How well do first-principles methods describe Eu3As2S8 (R-3c)?

### Volume
| source | value | notes |
|---|---|---|
| r2SCAN+rVV10 | 24.98 Å³/atom | calculated |
| lab | 26.34 Å³/atom | 293 K, diffraction |